Simulation summary

| Compound | Symmetry | Case | measured | Functional | Remark | Result |
|---|---|---|---|---|---|---|
| Cu3SbSe3 | Pnma | - | - | derived from a search for surface states (r2SCAN) | may differ on a face or cut of like energy | surface-to-bulk band gap ratio (semilocal DFT) 96 % |
| Ca$_{3}$Mg$_{2}$Cu$_{2}$P$_{4}$ | P-3m1 | - | - | r²SCAN | - | crystal density 3.22 g/cm3; energy relative to competing phases 16 meV per atom; cohesive energy 3.87 eV/atom |
| LiU3O8 | Amm2 | - | - | r²SCAN | - | formation energy of a surface O vacancy 3.98 eV |
| Fe$_{2}$CoPdPt$_{4}$ | P4mm | - | - | r²SCAN | the magnetic order is undecided | maximum local magnetic moment 3.30 Bohr magnetons; saturation magnetisation μ_0M_s 1.05 T; absolute value of the spin polarization at E$_{F}$ 54 %; energetic preference for ferromagnetism over the lowest-lying alternative ordering 3 meV per magnetic atom |
| Ni4AuAl3 | P4/mmm | (112) surface | - | r²SCAN | on (112), nearest to Ni | ΔE‡_diss from H$_{2}$(g) (r²SCAN) 0.098 eV |
| TlNb$_{6}$Se$_{8}$ | P-3 | - | - | r2SCAN+rVV10 | - | crystal density 7.53 g/cm3; energy relative to competing phases -5 meV per atom; cohesive energy 5.30 eV/atom; N(E$_{F}$) 0.23 per eV per atom |
| Sb$_{2}$S$_{6}$O$_{21}$(001) | P-1 | - | - | r2SCAN+rVV10 | - | depth of the conduction band minimum below the vacuum level in semilocal DFT 4.11 eV; ionization potential (semilocal DFT) 9.22 eV |
| Ca$_{7}$ScF$_{16}$ | Fm-3m | - | - | r²SCAN | the magnetic order is undecided | net magnetization 0.04 Bohr magnetons per atom |
| NbVO5 | Pnma | - | - | r²SCAN | - | crystal density 3.22 g/cm3; energy relative to competing phases -35 meV per atom; cohesive energy 6.33 eV/atom |
| LiAlSe2 | #122 | - | - | G₀W₀@r2SCAN (with r2SCAN's spin-orbit coupling added) | - | computed lowest direct G₀W₀ quasiparticle gap including SOC 4.81 eV; computed minimum direct gap minus fundamental gap from G0W0 with spin-orbit coupling 0.00 eV |
| Y$_{3}$Al$_{3}$Cr$_{2}$O$_{12}$(100) | Ia-3d | - | - | r²SCAN | may be polar | surface energy γ 1.97 J m⁻² |
| LiAlO$_{2}$ | Pna2$_{1}$ | - | - | r²SCAN | - | net magnetization 0.00 Bohr magnetons per atom |
| CsNiCl3-type CsCdBr$_{3}$ | - | - | optical gap 4.1 eV (experimental value quoted from earlier work) | HSE | - | computed band-gap energy 4.12 eV |
| Cd$_{2}$Sb$_{3}$Br | C2/c | - | - | r2SCAN+rVV10 | - | E$_{f}$ -0.28 eV/atom |
| CuInGeS$_{4}$(100) | I-4 | - | - | HSE06, as a correction to r2SCAN+rVV10 | - | ionization energy (HSE06) 7.01 eV; E$_{vac}$ − E$_{CBM}$ (HSE06, most stable face) 4.42 eV |
| Mg$_{2}$SnO$_{4}$ | Imma | - | - | r2SCAN+rVV10 | - | modulus of rigidity (G) 69 GPa; Young's modulus 179 GPa |
| BaSrV$_{4}$N$_{8}$ | P-31m | ion: Cu, by: interstitial, directions: 1 | - | a search for hops corrected in HSE06 (with a learned potential, which alone relaxed some or all structures) | - | HSE06 migration barrier of interstitial Cu along the lowest-energy path 0.599 eV |
| Mn$_{2}$FeGe$_{3}$ | Cmmm | Be$_{i}$ | - | r²SCAN | with one Mn atom pushed out of its site, with the framework broken | binding energy E$_{b}$ of one inserted Be atom -0.65 eV |
| Fe2Co4GaSi | R-3m | (11-20) surface | - | r²SCAN | - | r²SCAN adsorption energy of O -0.56 eV; r²SCAN adsorption energy of N -0.69 eV; E$_{ads}$(N) − E$_{ads}$(O) (r2SCAN) -0.131 eV |
| zircon-type ScVO$_{4}$ | - | Zr$_{V}$ | - | r2SCAN, against HSE06's band edges | - | donor CTL below the CB minimum 2.75 eV; energy of the defect's acceptor level (E$_{VBM}$ = 0) 1.42 eV; deepest defect level measured from the nearest band edge 1.42 eV |
| Tl2SnCl4F2 | I4/mmm | (101) surface | - | r2SCAN+rVV10 | - | ionization potential (semilocal DFT) 7.85 eV; depth of the conduction band minimum below the vacuum level in semilocal DFT 3.89 eV |
| Ta$_{3}$MnFe$_{8}$(10-10) | P3m1 | - | - | r²SCAN | - | surface energy γ 2.77 J m⁻² |
| Ti$_{5}$P$_{3}$ | Pnma | H$_{i}$ | - | r²SCAN | - | binding energy E$_{b}$ of one inserted H atom 0.29 eV; V(host + one H atom) − V(host) 2.6 Å³; net spin moment change of the simulation cell after inserting one hydrogen atom 0.00 Bohr magnetons |
| Zr$_{2}$TiAl$_{3}$ | P6$_{3}$/mmc | - | - | r²SCAN | - | net magnetization 0.14 Bohr magnetons per atom |